Calculated properties

compound, symmetry, system, theory, remark, result, expt.
NiPtSi₂ (110) surface, P4mm, film thickness 9.2 Å, DFT (LDA), -, "near-Fermi-level density of states (DOS, window half-width ≈ 0.2 eV) 0.212 states/eV per atom", -
Ag2CuSn, Pmn21, "(100) surface, 4.6 Å film", DFT-PBEsol, -, "near-Fermi-level density of states (DOS, window half-width ≈ 0.2 eV) 0.493 states/eV per atom", -
hexagonal diamond tin (0001) surface, P6₃/mmc, 18.9 Å layer with hydrogen surface passivation, revPBE+D3(BJ), -, WF 4.2 eV, -
Al2AsSb, Cm, -, MACE-MPA-0 (machine-learned potential), -, cell volume per atom 26 Å^3/atom, -
CNRuV, P3m1, "antimony dopant on a vanadium site (Sb_V) (next to 6 N), substitution level 1/8", DFT-r2SCAN, -, unit-cell parameter a 2.852 Å; lattice parameter c 10.92 Å; avg. dopant–NN distance (6 neighbors) 2.167 Å; relative variation of the volume per atom 3.309 %, -
Co₂Fe (001) surface, Cmcm, film thickness 6.1 Å, MACE-MPA-0 (machine-learned potential), -, specific surface energy 2.1 J m⁻², -
ordered Cd₀.₅Zn₀.₅S, P3m1, "nitrogen dopant on a sulfur site (N_S) (next to 3 Cd and 1 Zn), 25% N doping", PBE+U, "doubtful: the moment doesn't fit the electron count, so bands are partly filled on this k-mesh", calculated widest band gap in the vicinity of the Fermi level 0.383 eV; calculated ε(lowest unoccupied) − ε(highest occupied) 0.000 eV, -
AlGa₅N₆, P31m, "neutral nitrogen vacancy defect (Vac_N) (site 1 of 3), 36-site supercell", DFT-PBE, "doubtful: the moment doesn't fit the electron count, so bands are partly filled on this k-mesh", total magnetization of the cell 0.554 Bohr magnetons; maximum local spin moment 0.057 Bohr magnetons, -
GeN₄Si₂ (010) surface, P2₁/m, film thickness 7.4 Å, DFT-PBEsol, -, E_vac − E_VBM 5.9 eV, -
BaO₆SrTiZr, F4̄3m, -, DFT-r2SCAN, doubtful: the cell and its end members may not have kept one structure, Ba₂ZrTiO₆–Sr₂ZrTiO₆ mixing energy (Fm3̄m endmembers as reference) 4.903 meV per atom, -
AgCeSb₂, P4/nmm, -, DFT-PBEsol, -, unit-cell parameter a 4.351 Å; lattice parameter c 10.18 Å; mass per unit volume 8.473 g/cm³; ⟨dNN⟩ 2.993 Å; shortest interatomic distance 2.857 Å, "a = 4.363, c = 10.699 Å (tetragonal ZrCuSi2 type)"
NiO₆Ti₃, R3, -, DFT-PBE, -, unit-cell parameter a 5.052 Å; lattice parameter c 14.17 Å, -
CuNb, P6₃/mmc, -, DFT-PBEsol, -, "near-Fermi-level density of states (DOS, window half-width ≈ 0.4 eV) 0.856 states/eV per atom", -
FeSi-type RuSi, P213, "(001) surface, 4.7 Å film", AM05, -, WF 4.6 eV, -
Al2PbGeI2, P3m1, "sheet, 1 layer", PBE+D3, doubtful, WF 3.8 eV, -
ordered Mg₀.₂₅Zn₀.₇₅O, P3m1, -, DFT-PBEsol, -, cell volume per atom 12 Å^3/atom, -
Cu₅Mn, P2/m, -, LDA (VWN), -, magnetization M 0.6 μB per atom, -
ordered FeGe₀.₅Si₀.₅ (001) surface, P2₁, film thickness 4.6 Å, DFT-PBE, -, magnetization M 1.0 μB per atom, -
HfPtSSe₃, Pm, "sheet, thickness of 2 layers", r2SCAN+rVV10, doubtful, E_vac − E_VBM 5.5 eV, -
ordered Sn₀.₇₅Si₀.₂₅O₂, Cmmm, "neutral oxygen vacancy defect (Vac_O) (next to 1 Si), 24-site supercell, all Δμ = 0 relative to the elemental phases", DFT-PBEsol, doubtful: it includes the strain energy of another functional's geometry, formation energy 4.0 eV, -
ordered In₀.₅Ga₀.₅P, Cm, -, DFT-PBEsol, -, unit-cell parameter a 6.915 Å; b-axis lattice constant 12.02 Å; lattice parameter c 6.902 Å; angle between the a and c axes of the conventional cell 109.1 deg, -
cubic barium chloride (111) surface, -, film thickness 17.1 Å, PBE0@PBE, -, calculated VBM–CBM gap 7.4 eV, -
ordered Zr₀.₅Ti₀.₅O₂ (100) surface, Pmma, film thickness 9.7 Å, SevenNet-l3i5+D3(BJ) (machine-learned potential), -, specific surface energy 1.0 J m⁻², -
wurtzite AlN, P63mc, "(11-20) surface, 9.3 Å film", HSE06@PBE, -, calculated Eg (direct) 4.294 eV, "bulk AlN (wurtzite, P63mc): band gap 6.2 eV (300 K, direct)"
TiW, Cmmm, "manganese dopant on a titanium site (Mn_Ti), substitution level 1/16", DFT-PBEsol, -, "near-Fermi-level density of states (DOS, window half-width ≈ 0.4 eV) 1.161 states/eV per atom", -
Ge₁₈PbSi, Pm, -, DFT-PBEsol, -, cell volume per atom 23 Å^3/atom, -
B1 lithium chloride (110) surface, -, film thickness 9.1 Å, DFT-PBE, -, ⟨dNN⟩ 2.450 Å; z_max − z_min of the slab's atomic positions 7.321 Å; shortest interatomic distance 2.372 Å, -
4H hexagonal elemental silver (0001) surface, -, film thickness 7.2 Å, SCC-DFTB (tight binding), -, specific surface energy 1.1 J m⁻², Ag (Fm-3m): mean surface energy 1.14 J/m²
Ga₂InO₆Sc, R3, -, DFT-PBEsol, doubtful, directionally averaged hole effective mass (harmonic mean) 1.957 m_0, -
Li2AgSn, Fm-3m, -, DFT-PBE, -, unit-cell parameter a 6.538 Å, a = 6.565 Å (diffraction)
BeZnSTe, R3m, "(11-20) surface, 3.9 Å film", HSE06@PBE, -, calculated VBM–CBM gap 4.1 eV, -
Cd5STe4, R3m, "(11-20) surface, 4.5 Å film", DFT (LDA), -, ⟨dNN⟩ 2.630 Å; z_max − z_min of the slab's atomic positions 2.919 Å; shortest interatomic distance 2.426 Å, -